formula & space group & system & experiment & functional & remark & static relative permittivity \\
\hline
dolomite-type SrB$_{2}$SnO$_{6}$ & - & - & - & PBE & - & 9.6 \\
Cs$_{2}$RbCl$_{3}$ & I4/mmm & - & - & PBE & - & 6.7 \\
ordered Mg$_{0.25}$Zn$_{0.75}$O & Pmm2 & +1.5% biaxial strain in the (001) plane, other dimensions held & - & PBE & doubtful & 9.7 \\
Mg$_{3}$SeTe$_{2}$ & Imm2 & -1.5% uniaxial strain along [100] & - & PBEsol & - & 7.8 \\
hexagonal LaBr3 & P63/m & - & - & PBE & - & 10.6 \\
Zr$_{2}$As$_{3}$PS$_{12}$ & Pm & +2.25% shear strain between [001] and [010] & - & r2SCAN+D3(BJ) & - & 10.6 \\
2H-cuprous aluminate & - & -1.2% biaxial strain in the (0001) plane & unstrained CuAlO2 (R-3m): static permittivity 5.5 (single crystal, along c, polarized infrared reflectance) & PBEsol+D3(BJ) & - & 9.7 \\
lutetium niobate & P2/c & - & LuNbO4 (C2/c): static permittivity 17.4 (ceramic, microwave frequency (GHz)) & PBEsol & - & 18.1 \\
fluorite-type SrCl2 & Fm-3m & started as fluorite & static permittivity 9.2 (at 3.75 MHz) & PBEsol & - & 7.8 \\
wurtzite zinc telluride & P6$_{3}$mc & - & ZnTe (zincblende, F-43m): static permittivity 10.1 (single crystal) & PBEsol & doubtful & 11.0 \\
alpha-germanium(IV) nitride & - & - & Ge3N4 (phase not stated): static permittivity 6.5 (film) & PBEsol & - & 10.0 \\
Sc3InN4 & Pmmm & +4.5% shear strain between [100] and [010] & - & PBE & doubtful & 59.6 \\
Li$_{2}$TaNbO$_{6}$ & R3 & at 2 GPa & - & PBEsol & - & 39.5 \\
yttrium orthoaluminate & R$\bar{3}$c & +2.25% shear strain between [0001] and [1-100] & unstrained YAlO3 (Pnma): static permittivity 16 (298 K) & PBEsol & - & 56.4 \\
rutile GeO2 & P42/mnm & +1% biaxial strain in the (001) plane & unstrained GeO2 (P42/mnm): static permittivity 14.5 (single crystal, in the basal plane, infrared reflectance) & PBE+D3(BJ)-ATM & - & 15.8 \\
Mg3CTe & Pm-3m & +2.4% biaxial strain in the (001) plane, other dimensions held & - & PBEsol & doubtful & 33.5 \\